Computed values

When TiPtSn (F-43m) is measured, the volume is 19.48 Å³/atom (diffraction). half-Heusler TiPtSn was studied in r2SCAN+D4, where its volume per atom equals 19.6 Å3/atom.
In experiments on NbIr (P4/mmm), the bulk modulus is 301 GPa (CuAu type). CuAu-type NbIr was studied in DFT (LDA), where its bulk modulus K equals 297 GPa.
In experiments on WSi2 (I4/mmm), the C33 is 552.3 GPa, the C44 is 211.6 GPa and the C66 is 217.5 GPa. Within B3LYP, tetragonal WSi2 is found to have an elastic stiffness c33 of 526 GPa, an elastic stiffness c44 of 197 GPa and an elastic stiffness c66 of 188 GPa.
Experiment gives BaPd(IO3)4 (P1) a volume of 16.60 Å³/atom (293 K, diffraction). triclinic BaPd(IO3)4 (space group P1, No. 1) was studied in DFT (LDA), where its volume per atom equals 14.8 Å3/atom.
orthorhombic YFeO3 (space group Pnma, No. 62) was studied in HSEsol, where its highest zone-center phonon frequency with LO-TO splitting equals 682 cm^-1.
When K2AgVS4 (Fddd) is measured, a = 5.807, b = 12.939, c = 22.296 Å (diffraction, on the paper's own axes). Within DFT-PBEsol, orthorhombic K2AgVS4 (space group Fddd, No. 70) is found to have an a-axis length of 5.687 Å, a unit-cell edge length b of 12.838 Å and a c-axis lattice parameter of 22.057 Å.
CrB-type ScSi was studied in SCAN, where its volume per atom equals 18.0 Å3/atom.
Measurements on ZrS2 (P-3m1) find a refractive index of 3.14 (at 589 nm, middle principal value). 1T-ZrS2 was studied in DFT-r2SCAN (remark: of the electrons alone, at long wavelengths), where its refractive index (RI) equals 2.74 and its double refraction equals 0.927.
In experiments on MgCr2O4 (Fd-3m), the volume is 10.33 Å³/atom (diffraction). MgCr2O4 (space group Cmcm) was studied in optB88-vdW, where its volume per atom equals 9.4 Å3/atom.
KAl3(SO4)2(OH)6 (space group R-3m) was studied in r2SCAN, Reuss's bound at 300 K, where its bulk modulus K equals 47 GPa.
In experiments on WB (I41/amd), the formation enthalpy is -63 kJ/mol (α, tetragonal Bg α-MoB-type, 298 K). MoB-type WB was studied in LAK, where its formation energy from the elements equals -0.32 eV per atom.
Experiment gives YMg (Pm-3m) a bulk modulus of 42 GPa (Voigt average from measured stiffnesses). B2 YMg was studied in revTPSS, where its bulk modulus K equals 43 GPa.